DFT results

In the lab, Li2MgPb (Fm-3m) shows a = 6.822 Å (diffraction). Li2MgPb [Fm-3m, No. 225] was studied in r2SCAN, where its length of lattice vector a equals 6.756 angstrom.

Within MACE-MPA-0 (machine-learned potential), the (101) BaCr2As2 surface [I4/mmm, No. 139] (11.5 Å film) (remark: not the ground state) is found to have an E_surf of 0.89 J/m^2.

Cl substituting for O (6-fold site) in Sr2HfZrO6 [I4/m] (1 in 24) was studied in SevenNet-l3i5 (machine-learned potential), where its substitution energy E_sub equals 3.94 eV.

Within PET-OMat-S (machine-learned potential), ordered HgTe0.75S0.25 [P-43m, No. 215] is found to have a max. Γ phonon freq. (computed cell) of 192.7 cm-1 and an energy of mixing ΔE_mix (reference states: HgTe and HgS, both in space group F-43m) of 15.68 meV per atom.

Within PBE0@PBE, a sheet of InGaSe2 [R3m] (3 layers) is found to have a calculated direct band gap of 1.966 eV.

Within HSE06+D3(BJ), the (100) In3P2Sb surface [I-4m2, No. 119] (4.3 Å film) is found to have a calculated direct band gap of 1.789 eV.

the (11-20) ilmenite NaSbO3 surface (5.3 Å film) was studied in LDA (remark: doubtful: it includes the strain energy of another functional's geometry), where its E_surf equals 1.13 J/m^2.

TaPtAs2Br2 [Pm] was studied in PBE+D3(BJ), where its volume equals 22.3 Å3/atom.

Within PET-OMAD-S (machine-learned potential), a neutral Ca vacancy defect (next to 4 Ca and 12 Mg) in ordered Sr0.25Ca0.75Mg2 [P3m1, No. 156] (36-atom cell, from the pure elements) is found to have a defect formation energy of 1.58 eV.

Within SCAN, a sheet of Hf3SnS6Se2 is found to have an ionization potential (IP) of 6.49 eV.

Within LDA, the (11-20) CuPt-ordered Ga0.5Al0.5As surface (4.1 Å film) is found to have an electron affinity χ of 3.97 eV.

Within r2SCAN+rVV10, ordered ScIn0.5Al0.5O3 [R3, No. 146] is found to have a calculated largest eigenvalue gap in the neighborhood of the Fermi level of 4.531 eV and a calculated energy of the lowest unoccupied state relative to the highest occupied state of 4.531 eV.

the (10-10) R8 Ge surface (9.3 Å film, hydrogen-capped) was studied in PBEsol, where its electron affinity χ equals 4.10 eV.

Experiment gives MgO (Fm-3m) a surface energy of 1.2 J/m² (experimental). the (10-10) wurtzite MgO surface [P63mc, No. 186] (14.3 Å film) was studied in r2SCAN, where its E_surf equals 1.51 J/m^2.

the (11-20) Si2CGe surface [R3m, No. 160] (3.5 Å film) was studied in PBE (remark: doubtful: it includes the strain energy of another functional's geometry), where its E_surf equals 0.78 J/m^2.

Within r2SCAN, the (10-10) Hf2ZrCN2 surface [P-3m1, No. 164] (11.3 Å film) is found to have a WF of 3.81 eV.

Sb at the Se position in rock-salt SnSe [Fm-3m, No. 225] (25% Sb) was studied in PBE (remark: doubtful: the k-mesh, or the interpolation on it, may be too coarse), where its length of lattice vector a equals 6.091 angstrom, its doped-site bond distance d_avg, averaged over the 6 nearest neighbours equals 3.046 angstrom and its volume change per atom equals 2.211 %.

CaMgTi4O8 [Amm2] was studied in PBEsol, where its density of states within about 0.4 eV of the Fermi energy equals 0.427 states/eV per atom and its maximum local spin moment equals 0.000 Bohr magnetons.

Within LAK, a neutral Ta vacancy defect in HfTa3C4 [Pm-3m, No. 221] (32-atom cell) (remark: doubtful) is found to have a density of states within about 0.4 eV of the Fermi energy of 0.217 states/eV per atom.

Within r2SCAN+rVV10, a neutral Nb-on-Ni antisite in NbNiSi [F-43m] (24-atom cell) (remark: doubtful) is found to have a density of states within about 0.4 eV of the Fermi energy of 0.485 states/eV per atom.

Within WC, the (11-20) SnSi4C3Ge2 surface [R3m, No. 160] (5.3 Å film) is found to have a density of states within about 0.2 eV of the Fermi energy of 0.227 states/eV per atom.

the (100) In3PAsSb surface [Imm2, No. 44] (4.4 Å film) was studied in PBE, where its electron affinity χ equals 3.81 eV.

the (100) Si3GeSn2 surface [Imm2, No. 44] (8.2 Å film, hydrogen-capped) was studied in PBEsol, where its ionization potential (IP) equals 4.49 eV.

In experiments on undoped Si (Si24, orthorhombic, Cmcm), the band gap is 1.3 eV (direct, approximate value). A neutral monovacancy (site 3 of 3) in open-framework Si (Si24) [Cmcm, No. 63] (60-atom cell) was studied in LDA, where its calculated largest eigenvalue gap in the neighborhood of the Fermi level equals 0.308 eV and its calculated energy of the lowest unoccupied state relative to the highest occupied state equals 0.308 eV.